DFT results

formula & symmetry & case & theory & remark & highest phonon wavenumber at q = 0 (without LO–TO splitting) [cm^-1] & lab value \\
\hline
GaNi$_{2}$Ti$_{2}$P & R3m & - & GGA-PBE & without LO-TO splitting & 313 & - \\
NaCl-type BiLu & - & - & GGA-PBEsol & without LO-TO splitting & 120 & - \\
InS & C2/m & - & PET-OMat-S+D3(BJ) (machine-learned potential) & without LO-TO splitting & 287 & InS (Pnnm): highest zone-centre phonon 317.6 cm⁻¹ (single crystal, 300 K, Raman scattering) \\
SnTaS$_{4}$ & - & sheet & GGA-PBE & without LO-TO splitting & 328 & - \\